Calculations on α-MoCl3 in C2/m, monoclinic ((001) biaxial strain, ε = -2.4%) with HSE06@PBE yield a calculated energy band gap of 2.6 eV.
Calculations on α-PbO with DFT-LDA yield an atomic volume of 19 Å3/atom. As measured, it has a volume of 19.88 Å³/atom (300 K, diffraction).